Calculated properties

We ran r2SCAN+rVV10 on Cs2MnCrS4 [C2] and found that its largest atomic magnetic moment is 3.90 μ_B, its saturation magnetic polarisation J_s is 0.00 T and its energy by which FM order is favored over the best competing order is -79 meV per magnetic atom.
We ran HSE06 on VO2(M1) [P21/c] and found that its volume per atom is 10 Å³ per atom. As measured, it has a volume of 9.84 Å³/atom (diffraction).
When Na2NiRuO6 [P21/c] is calculated with r2SCAN+U, the largest atomic magnetic moment is 1.60 μ_B, the saturation magnetic polarisation J_s is 0.00 T and the energy by which FM order is favored over the best competing order is -65 meV per magnetic atom.
We ran PBE on TiSnO3 [C2/m, no. 12] and found that its net magnetization is 0.0 μB per atom.
We ran PBE on SmTeI [Pmmn, no. 59] (remark: 4f moments left out) and found that its net magnetization is 0.0 μB per atom.
We ran r2SCAN on Bi2SnS5 [Pbam, no. 55] and found that its first-step O2 uptake by mass is 4.6 %.
We ran r2SCAN+rVV10 on HgAu2Se2 [C2/m, no. 12] and found that its calculated energy gap is 1.5 eV.
When Sr3CaTiO6 [I4mm, no. 107] is calculated with r2SCAN, the net magnetization is 0.0 μB per atom.
We ran rev-vdW-DF2 on SiS2 [I-42d, no. 122] and found that its volume per atom is 20 Å³ per atom. Measurements on SiS2 (Ibam) find a volume of 24.96 Å³/atom (diffraction).
When L10 TaIr is calculated with PBE, the volume per atom is 16 Å³ per atom. As measured, TaIr (Pmma) has a volume of 15.47 Å³/atom (diffraction).
We ran r2SCAN on TiMo6Mn [I4/mmm, no. 139] and found that its net magnetization is 0.2 μB per atom.
We ran HSE06 on Ca2MgCu3As3 [P63/mmc] and found that its calculated smallest valence-to-conduction band separation at the same k-point is 1.03 eV.